Simulation summary

* ZnPb₆Te₇ [No. 139]: MACE-MPA-0 (machine-learned potential) (remark: without LO-TO splitting) highest-frequency Γ mode without LO–TO splitting 154 cm-1
* Sc2Zn4AlGa3 [C222], on the lattice of Y2Zn4AlGa3: r²SCAN+SOC density of states within about 0.2 eV of the Fermi energy 0.256 states/eV per atom
* Pt₂Co [No. 71]: DFT-r2SCAN magnetic moment 0.92 μ_B/atom
* ScBaSiF [No. 129], (100)-plane biaxial strain: +1.5%, cell clamped out of plane: evGW0@PBEsol computed E_g (direct) 1.801 eV
* white tin (tin), under uniaxial strain of -1.2% in the [100] direction: DFT-HSE06 volume per atom 27.2 Å³ per atom [lab value: unstrained Sn (I41/amd): volume = 27.06 Å³/atom (298 K, diffraction)]
* ThBaF₆ [No. 225]: DFT-HSE06 volume per atom 28.2 Å³ per atom
* AlScBi₂O₆ [No. 146]: PET-OMAD-S (machine-learned potential) volume per atom 12.2 Å³ per atom
* GaInV₁₀ [No. 12]: DFT-PBEsol (remark: without LO-TO splitting) highest-frequency Γ mode without LO–TO splitting 335 cm-1